Computed values

compound; space group; case; theory; remark; result; lab value
Ti3V2C5; C2/m; (010) surface, 6.3 Å film; r²SCAN; -; WF 4.05 eV; -
CuAlTe2; Pm; sheet, 3 layers; HISS; -; calculated VBM–CBM gap 2.02 eV; bulk CuAlTe2 (I-42d): band gap = 2.06 eV
NbWGeSi3; P4mm; neutral Ge vacancy, 24-atom cell, from the pure elements; GGA-PBEsol; -; E_f 2.94 eV; -
Ba2SrWO6; C2/m, #12; -; WC; doubtful: it includes the strain energy of another functional's geometry; ΔH_f -2.94 eV atom⁻¹; -
Mg4SnSeS2Te2; Pm, #6; -; r²SCAN; -; calculated VBM–CBM gap 0.94 eV; -
Co2GaGe2; P-3m1, #164; Ga_i^{0} center, 30-atom cell; mBEEF; -; D(E) averaged from about 0.4 eV below to about 0.4 eV above E_F 0.359 states/eV per atom; -
Na4MgSi2Se6; C2; In substituting for Si, 1 in 4; GGA-PBEsol; -; substitution energy 1.38 eV; -
Mg3RhCu2In3; -; (10-10) film, about 13 Å thick (on the ordered crystal's own axes), with Ga for the outermost In; vdW-DF3-opt2; -; WF 4.07 eV; -
ordered Ag2BiSbTe0.5Se3.5; P2/m, #10; far pair; r²SCAN; -; "calculated gap between the highest occupied and lowest unoccupied levels 0.199 eV; calculated largest energy gap near the Fermi level 0.202 eV"; -
Ra2ZnBi2; C2/c, #15; Vac_Bi^{0} center, 30-atom cell; GGA-PBEsol; -; "calculated largest energy gap near the Fermi level 0.312 eV; calculated gap between the highest occupied and lowest unoccupied levels 0.000 eV"; -
Zr3GeO; Cmcm, #63; (110) facet, 13.4 Å film; GGA-PBEsol; -; WF 3.64 eV; -
powellite (CaMoO4); -; Si_O center, 1 in 16; HSE03; doubtful; calculated largest energy gap near the Fermi level 1.371 eV; undoped CaMoO4 (I41/a): band gap = 4.76 eV (single crystal, optical absorption edge)
TiNiSi2; -; (100) film, about 11 Å thick (on the ordered crystal's own axes), with Ta for the outermost Ti; HSE; -; calculated VBM–CBM gap 0.00 eV; -
LaYAl2; P4/mmm; Pb substituting for Al, 1 in 16; N12; -; D(E) averaged from about 0.4 eV below to about 0.4 eV above E_F 0.595 states/eV per atom; -
Ba4Zn2As2BiSb; Pm; -; GGA-PBEsol; -; ΔH_f -0.86 eV atom⁻¹; -
CsAlTe2; I4/mcm, #140; -; GGA-PBEsol; -; calculated direct band gap 2.115 eV; -
LaAuAs; P3m1, #156; As_Au^{0} center, 27-atom cell, from the pure elements; r2SCAN+SOC; doubtful: it includes the strain energy of another functional's geometry; E_f 0.31 eV; -
hexagonal MgB2; -; -; HSE; doubtful: it includes the strain energy of another functional's geometry; ΔH_f -0.12 eV atom⁻¹; formation enthalpy = -51.5 kJ/mol (calorimetry)
WPt9Cu2; P4/mmm, #123; Vac_Pt^{0} center (site 1 of 4), 48-atom cell, from the pure elements; r²SCAN; -; E_f 1.16 eV; -
Ta2Mo2CN; P-3m1, #164; O_C center, 1 in 4; revTPSS; doubtful: it includes the strain energy of another functional's geometry; substitution energy -0.73 eV; -
CaIn2Ge2; P-3m1, #164; La_Ca center, 1 in 6; WC; doubtful: it includes the strain energy of another functional's geometry; substitution energy -0.33 eV; -
Ba5P4; Cmce, #64; K_Ba center (14-fold site), 1 in 20; GGA-PBEsol; -; substitution energy 1.31 eV; -
In2Si2O7; C2/m; B substituting for Si, 1 in 8; PBEsol+U+SOC; -; "total magnetization of the cell 1 Bohr magnetons; largest local magnetic moment (spin contribution) 0.525 Bohr magnetons; maximum absolute local orbital moment 0.002 Bohr magnetons"; -
Mn2V3O8; C2/m, #12; Fe_Mn center, 1 in 4; GGA-PBEsol; doubtful; "D(E) averaged from about 0.4 eV below to about 0.4 eV above E_F 0.547 states/eV per atom; spin polarization near E_F -14.15 %; total magnetization of the cell 15.58 Bohr magnetons; largest local magnetic moment (spin contribution) 3.838 Bohr magnetons"; -